First-principles data

Task: estimate the r²SCAN result for a (0001) slab of potassium tellurite (K2TeO3) (P-3).
Answer: surface energy σ 0.24 J m⁻²

Task: estimate the r²SCAN result for the (112) surface of UMoSi (Pnma).
Answer: surface energy σ 1.91 J m⁻²

Task: estimate the r²SCAN+rVV10 result for a (101) slab of Ruddlesden–Popper Ba3Zr2O7.
Answer: valence band maximum below the vacuum level 4.08 eV

Task: estimate the r²SCAN+rVV10 result for lead(II) sulfide (PbS) (Cmcm).
Answer: E_exfol 29.1 meV/Å^2 and exfoliation energy excluding the vdW contribution 12.08 meV/Å^2

In the lab, Fe4CoSiB2 (alloy, tetragonal Cr5B3 type, I4/mcm) shows a saturation moment per atom of 0.905 μB (5 K, SQUID magnetometry).
Task: estimate the r²SCAN result for Fe4CoSiB2 (I4/mcm).
Answer: magnetic moment 1.26 μ_B/atom

Task: estimate the r²SCAN, against HSE06's band edges result for V on Al's site in Cu2Al2Se3S (C2).
Answer: position of the defect's donor level below E_CBM 1.98 eV, defect acceptor level above the valence band edge 1.91 eV, energy separation between the deepest defect level and the nearest band edge 0.55 eV, defect luminescence band maximum 1.60 eV and defect capture barrier Eb (classical) 2.07 eV

Q: What does r²SCAN+rVV10 give for Sr3La(CN2)2F5 (P1)?
A: The volume is 16.3 A^3/atom.

Q: What does the study of doping limits (r²SCAN, against HSE06's band edges) give for cadmium hafnate (CdHfO3) (Pnma)?
A: The n-type Fermi-level limit below EC is 0.39 eV and the p-type dopability limit above the valence band edge is 2.10 eV.

Task: estimate the r²SCAN+rVV10 result for Ag4Hg3Sn2Se9 (P1).
Answer: ρ_calc 6.63 g/cm³, energy relative to competing phases 18 meV/atom and cohesive energy 2.82 eV/atom

Task: estimate the r²SCAN result for a (105) slab of DyMn2Si2 (I4/mmm).
Answer: E_vac − EF 3.64 eV

Task: estimate the r²SCAN result for Sr2Pt3Al5 (Ibam).
Answer: magnetic moment 0.00 μ_B/atom

Task: estimate the r²SCAN result for Zr5Al2C3 (R-3m).
Answer: volume 16.6 A^3/atom

In the lab, GaN (P63mc) shows a band gap of 3.45 eV (298 K, direct), a band gap of 3.45 eV (hexagonal) and a density of 6.07 g/cm³ (hexagonal).
Task: estimate the HSE06+D3 result for wurtzite GaN (P63mc).
Answer: computed minimum direct band gap 3.37 eV, computed fundamental gap including spin–orbit effects 3.37 eV, ρ_calc 6.25 g/cm³ and energy relative to competing phases -633 meV/atom

Q: What does r²SCAN give for Ti4C3O (R-3m) (remark: −1.54 eV on another face)?
A: The DFT-r2SCAN adsorption energy of atomic nitrogen is -0.71 eV.

Task: estimate the r²SCAN result for Li5YS4 (P2/m).
Answer: magnetic moment 0.00 μ_B/atom

Task: estimate the the study of a defect (r²SCAN, against HSE06's band edges, with one trapped carrier's self-interaction removed) result for interstitial F in CuZn2AlSe4 (I-42m).
Answer: defect formation energy at mid-gap under the most favorable growth conditions 1.42 eV and energy to form the interstitial from its elemental reservoir at a mid-gap Fermi level -2.90 eV